Calculated properties

Q: What does DFT-LDA give for orthorhombic InIrSr (Pnma)?
A: The ΔE_f is -0.4 eV atom⁻¹.

Task: estimate the PET-OMat-S (machine-learned potential) result for K2NiF4-type Ca2GeO4 (I4/mmm) (+1.5% isotropic strain within the (001) plane).
Answer: mean atomic volume 12 Å3/atom
In the lab, unstrained Ca2GeO4 (Pnma) shows a volume of 14.46 Å³/atom (295 K, diffraction).

Q: What does DFT (PBEsol) give for hexagonal In2Pd6SbSn (P-6m2)?
A: The electronic density of states near the Fermi level (within about 0.2 eV) is 0.446 states/eV per atom.

Q: What does HSE06+D3(BJ) give for orthorhombic Se2Ta (Fmm2)?
A: The mean atomic volume is 21 Å3/atom.
Experiment gives Se2Ta (P63/mmc) a volume of 21.67 Å³/atom (diffraction).

Q: What does M11-L give for ScPt2Hg (P4/mmm)?
A: The reflectivity at 589 nm is 51.93 %, the n at 589 nm is 3.126, the k at 589 nm is 2.998, the n at 193 nm is 1.118 and the k at 193 nm is 1.723.

Task: estimate the PET-OMat-S (machine-learned potential) result for tetragonal LaNiRhSn2 (P4/nmm).
Answer: mean atomic volume 21 Å3/atom

Q: What does HISS give for tetragonal AuGa12PtSr2 (I4/mmm) (+3% isotropic strain within the (100) plane)?
A: The calculated band gap E_g is 0.0 eV.

Q: What does PET-OMat-S (machine-learned potential) give for orthorhombic CaFeGe2 (Cmcm) (remark: doubtful: it relaxed to a cell whose proportions differ from the given one's by over 8%; without LO-TO splitting)?
A: The ω_max(Γ) is 282 1/cm.

Task: estimate the r²SCANh result for orthorhombic CdHg4SeTe4 (Imm2) (-3% isotropic strain within the (001) plane).
Answer: mean atomic volume 33 Å3/atom

Task: estimate the hybrid DFT (HSE06) result for monoclinic Ge4Se5Sn (C2/m) (+1% uniaxial deformation along [100], cell otherwise fixed).
Answer: calculated band gap E_g 0.0 eV

Q: What does MACE-MPA-0 (machine-learned potential) give for tetragonal CoPd3Ti8 (P4/mmm) ((110)-plane biaxial strain: +3%, cell clamped out of plane)?
A: The strain-induced change in total energy is 27.12 meV/atom and the direction-averaged in-plane stress σ_ip (positive for tension) is 8.361 GPa.

Q: What does r²SCAN+D3(BJ) give for Ti3S4SeTe (P3m1) (at 2 GPa)?
A: The dilatation ΔV/V is -4.530 %.

Task: estimate the DFT (r2SCAN) result for monoclinic AgCu2Sn6 (C2/m).
Answer: calculated band gap E_g 0.0 eV

Task: estimate the DFT (PBEsol) result for Na2NiSnO4 (P2/m) (spins up-up-down).
Answer: largest on-site spin moment 1.521 μ_B and energy measured from the state obtained with initially parallel spins -10.01 meV per Ni atom

Q: What does DFT (r2SCAN) give for tetragonal AgAlPbTe4 (I-4) (remark: doubtful: the gap is so narrow that the bands may be crossed or inverted)?
A: The calculated min. direct gap is 0.419 eV.

Task: estimate the GW (G0W0 from PBEsol) result for trigonal BiGe2ScTe5 (P3m1) (-3% isotropic strain within the (0001) plane).
Answer: calculated band gap E_g 0.7 eV

Q: What does HSEsol give for BaAl2Ga2O7 (P63/m) (at 4.5 GPa) (remark: doubtful)?
A: The hole conductivity effective mass (directional harmonic mean) is 2.042 mₑ.

Task: estimate the PBEsol+D3(BJ) result for monoclinic CdCl4K2 (C2/m) (remark: doubtful).
Answer: hole conductivity effective mass (directional harmonic mean) 1.332 mₑ

Q: What does DFT (r2SCAN) give for PdV7Ge4 (P-3m1) (remark: doubtful: it includes the strain energy of another functional's geometry)?
A: The ΔE_f is -0.3 eV atom⁻¹.

Q: What does mBEEF give for VGaSe2 (R-3m) (remark: doubtful: it includes the strain energy of another functional's geometry)?
A: The ΔE_f is -0.4 eV atom⁻¹.

Q: What does HISS give for MoPt2-type Ni2V (+3.6% isotropic strain within the (001) plane)?
A: The calculated band gap E_g is 0.0 eV.

Task: estimate the mBJ result for SnF4 (C2/c) (at 2 GPa).
Answer: calculated band gap E_g 5.6 eV

Task: estimate the r²SCAN0 result for orthorhombic Sc2Se2Te (Immm) (-0.5% isotropic strain within the (001) plane).
Answer: calculated band gap E_g 2.3 eV

Q: What does vdW-DF3-opt1 give for WCoRu3 (Cm)?
A: The calculated band gap E_g is 0.0 eV.